DFT results

AlGa2ScO6 (R3), neutral Al vacancy (V_Al), 40-atom cell; r2SCAN+D3(BJ); calculated largest spacing between adjacent energy levels near the Fermi level: 3.907 eV; calculated energy of the lowest unoccupied state relative to the highest occupied state: 0.627 eV
Al4PAsSb2 (P1); HSE06@PBE; calculated largest spacing between adjacent energy levels near the Fermi level: 1.077 eV; calculated energy of the lowest unoccupied state relative to the highest occupied state: 1.077 eV
HfZrS2Se2 (P-3m1), Te substituting for S, 1 in 8; hybrid DFT (HSE06); calculated largest spacing between adjacent energy levels near the Fermi level: 0.760 eV; calculated energy of the lowest unoccupied state relative to the highest occupied state: 0.760 eV
LiScS2 (R-3m); B3LYP; calculated largest spacing between adjacent energy levels near the Fermi level: 2.957 eV; calculated energy of the lowest unoccupied state relative to the highest occupied state: 2.957 eV
BiLi7O6 (R3), Cl incorporated on the O sublattice (Cl_O) (5-fold site), 1 in 12; PBE0+D3(BJ)-ATM; calculated largest spacing between adjacent energy levels near the Fermi level: 1.964 eV; calculated energy of the lowest unoccupied state relative to the highest occupied state: 1.721 eV; net μ_spin per cell: 1 Bohr magnetons; largest atomic spin magnetic moment: 0.179 Bohr magnetons
Ta4Na2O11 (R-3c), Ag incorporated on the Na sublattice (Ag_Na), 1 in 4; HSE03; calculated largest spacing between adjacent energy levels near the Fermi level: 4.238 eV; calculated energy of the lowest unoccupied state relative to the highest occupied state: 4.238 eV; vs observed: undoped Ta4Na2O11 (R-3c): band gap = 4.3 eV (powder)
Ge2Sn3SiN8 (Pm), In incorporated on the Sn sublattice (In_Sn) (site 2 of 3), 1 in 6; HSEsol; calculated largest spacing between adjacent energy levels near the Fermi level: 1.442 eV; calculated energy of the lowest unoccupied state relative to the highest occupied state: 0.000 eV; largest atomic spin magnetic moment: 0.237 Bohr magnetons
Al5GaN6 (Cm); PBE+D3(BJ); calculated largest spacing between adjacent energy levels near the Fermi level: 3.625 eV; calculated energy of the lowest unoccupied state relative to the highest occupied state: 3.625 eV
Al2GaInN4 (Pm), neutral In-on-Ga antisite defect (In_Ga), 32-atom cell; DFT (r2SCAN); calculated largest spacing between adjacent energy levels near the Fermi level: 2.045 eV; calculated energy of the lowest unoccupied state relative to the highest occupied state: 2.045 eV
BiSrO2Cl (Cmcm), Se incorporated on the Cl sublattice (Se_Cl), 16.7% Se; hybrid DFT (HSE06); calculated largest spacing between adjacent energy levels near the Fermi level: 3.176 eV; calculated energy of the lowest unoccupied state relative to the highest occupied state: 1.087 eV; net μ_spin per cell: 1 Bohr magnetons; largest atomic spin magnetic moment: 0.588 Bohr magnetons; vs observed: undoped BiSrO2Cl (Cmcm): band gap = 3.5 eV (powder)
zinc-blende CdSe (F-43m), neutral Se vacancy, 32-atom cell; HSE06@PBE; calculated largest spacing between adjacent energy levels near the Fermi level: 2.231 eV; calculated energy of the lowest unoccupied state relative to the highest occupied state: 2.231 eV; vs observed: undoped CdSe (sphalerite, F-43m): band gap = 1.7 eV (300 K, direct)
SnGeO4 (Cmmm), neutral Sn-on-Ge antisite, 24-atom cell; SCAN; calculated largest spacing between adjacent energy levels near the Fermi level: 1.942 eV; calculated energy of the lowest unoccupied state relative to the highest occupied state: 1.942 eV
titanium orthosilicate (TiSiO4) (Pmn21); hybrid DFT (HSE06); calculated largest spacing between adjacent energy levels near the Fermi level: 3.223 eV; calculated energy of the lowest unoccupied state relative to the highest occupied state: 3.223 eV
Al5GaAsP5 (Pmm2); DFT (r2SCAN); calculated largest spacing between adjacent energy levels near the Fermi level: 1.780 eV; calculated energy of the lowest unoccupied state relative to the highest occupied state: 1.780 eV
ZnMgSi2O6 (R3), neutral F interstitial (F_i), 40-atom cell; HSE06@PBE (remark: doubtful); calculated largest spacing between adjacent energy levels near the Fermi level: 3.574 eV
anatase HfO2 (I41/amd), Nb substituting for Hf, under -0.5% of biaxial strain in the (001) plane, 1 in 10; DFT (PBEsol); calculated largest spacing between adjacent energy levels near the Fermi level: 3.733 eV; calculated energy of the lowest unoccupied state relative to the highest occupied state: 0.149 eV; vs observed: undoped HfO2 (phase not stated): band gap = 5.8 eV (approximate value)